Simulation summary

## Y10HfN12 in I4mm
DFT-PBEsol results
atomic volume: 14.3 Å³ per atom

## Ta4Os in I4/m
DFT-r2SCAN results
K0: 242 GPa

## MgIn2Se4 in I-4
DFT-HSE06 results
atomic volume: 29.0 Å³ per atom

## Al1 Cd1 Li1 P2 in No. 24
DFT-r2SCAN results
magnetic moment per atom: 0.00 μB/atom

## pyrochlore Cd2Nb2O7
a learned potential, on slabs that it relaxed and DFT didn't results
area-weighted surface energy of the Wulff shape (MLIP-relaxed slabs, no DFT relaxation): 1.25 J m⁻²
Wulff area fraction of the main facet family from slabs relaxed with a machine-learning potential but not with DFT: 69 %
equilibrium morphology flatness from MLFF-optimised slabs without DFT re-optimisation: 1
equilibrium morphology elongation (slabs optimised with an ML potential, not with DFT): 1
sphericity of the equilibrium crystal shape from slabs relaxed with a machine-learning potential rather than DFT: 0.98

## CaCu5V2O12 in Pn-3
DFT-r2SCAN results
ρ_calc: 5.63 g/cm³
energy above the convex hull of competing phases: 79 meV per atom
cohesive energy: 4.83 eV per atom
DOS at the Fermi level: 0.23 per eV per atom

## Sc16Ge11Se in P-4
DFT-r2SCAN results
atomic volume: 20.0 Å³ per atom

## C1 Ge11 Mn12 O36 in No. 1
DFT-HSE06 results
ΔHf: -1.80 eV per atom

## Ca2 O6 Sr1 in No. 15
DFT-r2SCAN results
rigidity modulus: 41 GPa
modulus of elasticity: 108 GPa

## Mo2 S4 Se2 Si1 in No. 14
DFT-r2SCAN results
magnetic moment per atom: 0.00 μB/atom

## C1 Nb4 S4(110) surface in No. 140
DFT-r2SCAN results
γ_surf: 0.01 J m⁻²

## Be11 Ni1 Se12(101) surface in No. 43
DFT-r2SCAN results
γ_surf: 0.35 J m⁻²

## Ge1 Se1 in No. 198
DFT-r2SCAN results
K0: 15 GPa
measured: Ge1 Se1 (Pnma): bulk modulus = 37.9 GPa

## Li4 O5 W1 in No. 79
DFT-r2SCAN results
calculated bandgap energy: 3.68 eV
measured: Li4 O5 W1 (P-1): optical gap = 4.12 eV (powder, absorption onset in UV-Vis diffuse reflectance)

## Al1 Co4 Fe1 Mn1 Si1 in No. 123
DFT-r2SCAN results
magnetic moment per atom: 1.25 μB/atom

## B8 Hf1 Ho2 Sc1(11-28) surface in No. 191
DFT-r2SCAN results
γ_surf: 2.57 J m⁻²